Calculated properties

When GeSi$_{5}$C$_{6}$ (C222) is calculated with PET-OMAD-S (machine-learned potential) (remark: without LO-TO splitting), the highest-frequency Γ mode without LO–TO splitting is 860 1/cm.

When SnSi6C (P3m1) is calculated with GFN1-xTB (tight binding) (remark: without LO-TO splitting), the highest-frequency Γ mode without LO–TO splitting is 501 1/cm.

When the sodium lithium oxide Na$_{5}$LiO$_{6}$ (R32) is calculated with HSE, the atomic volume is 12.2 Å³ per atom.

When the potassium rubidium mercury telluride KRbHgTe (F-43m) is calculated with WC (remark: without LO-TO splitting), the highest-frequency Γ mode without LO–TO splitting is 102 1/cm.

We ran PET-OMat-S (machine-learned potential) on the Rh-Cd-Au-Zn compound Rh$_{2}$CdAu$_{3}$Zn$_{6}$ (I4mm) and found that its transverse sound velocity v$_{t}$ of the polycrystalline aggregate is 1.626 km/s and its Debye temperature derived from elastic moduli is 217.8 K.

We ran GFN1-xTB (tight binding) on B$_{2}$NP (R3m) (remark: without LO-TO splitting) and found that its highest-frequency Γ mode without LO–TO splitting is 1011 1/cm.

We ran LDA on Cs2SnCl4Br2 (I4/mmm) and found that its ΔH$_{f}$ is -1.84 eV per atom.

When Na$_{2}$BrCl (P4/mmm) (superlattice, 1/1 stacking) is calculated with r²SCAN, the mass density is 2.786 g/cm3, the ⟨d$_{NN}$⟩ is 2.885 Å, the lattice constant a is 4.080 Å, the cell length c is 5.776 Å, the mean Br–neighbor distance (6 nearest neighbors) is 2.886 Å and the mean Cl–neighbor distance (6 nearest neighbors) is 2.886 Å.

We ran r²SCAN on the Mn-Fe-In compound Mn$_{2}$FeIn (P4/mmm) (remark: doubtful: it relaxed to a cell whose proportions differ from the given one's by over 8%) and found that its ΔH$_{f}$ is 0.06 eV per atom.

We ran r²SCAN on Pd3FeAg2 (P4/mmm) and found that its average DOS within approximately ±0.4 eV of the Fermi level is 0.486 states/eV per atom, its spin polarization near the Fermi level is -40.46 % and its largest on-site spin moment is 3.473 Bohr magnetons.

We ran SevenNet-0 (machine-learned potential) on the Ta-W-Ru compound Ta$_{3}$W$_{2}$Ru (P4/mmm) and found that its Voigt–Reuss–Hill shear modulus is 37.37 GPa, its Hill-averaged Young's modulus is 106.8 GPa, its elastic constant C$_{11}$ is 297.1 GPa, its elastic constant C$_{12}$ is 228.9 GPa, its elastic constant C$_{13}$ is 227.4 GPa and its elastic constant C$_{33}$ is 281.1 GPa.

We ran LDA on SiGeCl$_{4}$ (Pmn2$_{1}$) and found that its atomic volume is 25.6 Å³ per atom.

We ran GGA-PBEsol on MgCN2 (R-3m) (-2% uniaxial strain along [11-20]) and found that its strain energy E$_{s}$ is 1.817 meV per atom and its axial stress under uniaxial loading (tensile positive) is -2.601 GPa.

We ran Stillinger-Weber (force field) on Zn4SSeTe2 (P3m1) and found that its lowest zone-center optical phonon frequency (negative if imaginary) is 49.29 1/cm.

When the radium strontium bromide RaSrBr$_{4}$ (R-3m) is calculated with M08-SO, the theoretical E$_{g}$ (direct) is 6.691 eV.

When the lanthanum gallium oxide La$_{7}$GaO$_{12}$ (P1) is calculated with GGA-PBEsol, the Debye temperature derived from elastic moduli is 329.5 K.

We ran PBEsol+D3(BJ) on the sodium lithium selenide Na$_{2}$LiSe$_{3}$ (Cm) (remark: doubtful: it includes the strain energy of another functional's geometry) and found that its ΔH$_{f}$ is -0.77 eV per atom.

When AgPS (Pnma) is calculated with r²SCAN, the lowest zone-center optical phonon frequency (negative if imaginary) is 15.66 1/cm.

When Ti2RuMoC4 (P2/m) is calculated with GGA-PBEsol, the lowest zone-center optical phonon frequency (negative if imaginary) is -164.5 1/cm.

We ran PET-MAD-S 1.6 (machine-learned potential) on the copper silicide Cu$_{4}$Si (I4/m) (+0.75% [001] uniaxial strain) and found that its strain energy E$_{s}$ is 0.184 meV per atom and its axial stress under uniaxial loading (tensile positive) is 0.620 GPa.

When Ga$_{6}$AsSb$_{5}$ (Pmm2) is calculated with HSE, the theoretical electronic band gap is 0.70 eV.

When the Cd-Cu compound Cd$_{3}$Cu (Pmm2) is calculated with LDA, the atomic volume is 17.3 Å³ per atom.

We ran r²SCAN on Ag$_{2}$SiTeO$_{6}$ (R3) and found that its electron effective mass is 0.31 m0.

When Hg$_{2}$Be$_{3}$S$_{3}$Te$_{2}$ (R3m) is calculated with r²SCAN, the lowest zone-center optical phonon frequency (negative if imaginary) is 15.66 1/cm.

We ran MS-B86bl on the titanium tantalum molybdenum germanide TiTaMo$_{2}$Ge$_{2}$ (P4mm) and found that its atomic volume is 16.0 Å³ per atom.

When the Pd-Fe compound Pd$_{7}$Fe (Fm-3m) is calculated with r²SCAN (remark: without LO-TO splitting), the highest-frequency Γ mode without LO–TO splitting is 237 1/cm.

We ran HSE on the Sc-Ga compound Sc$_{3}$Ga (I4/mmm) and found that its lowest zone-center optical phonon frequency (negative if imaginary) is 100.4 1/cm.

When the strontium platinum magnesium silicide SrPtMg$_{2}$Si (I4mm) is calculated with GGA-PBEsol, the atomic volume is 21.8 Å³ per atom.

When HgTe (F-43m) (-0.5% uniaxial strain along [110]) is calculated with r²SCAN, the strain energy E$_{s}$ is 0.083 meV per atom and the axial stress under uniaxial loading (tensile positive) is -0.165 GPa.

We ran HSE on the lithium titanium fluoride Li$_{2}$TiF$_{6}$ (P-31m) and found that its theoretical E$_{g}$ (direct) is 6.963 eV.

When WC-type MoN (P-6m2) is calculated with r²SCAN, the atomic volume is 10.1 Å³ per atom. Measurements on MoN (P63mc) find a volume of 10.01 Å³/atom (diffraction).

When the strontium tin oxide SrSnO$_{3}$ (C2/m) is calculated with G0W0+BSE, the E$_{b}$ (lowest direct exciton) is 0.550 eV, the lowest bright exciton energy is 3.576 eV and the n(589 nm) with excitonic effects is 1.937.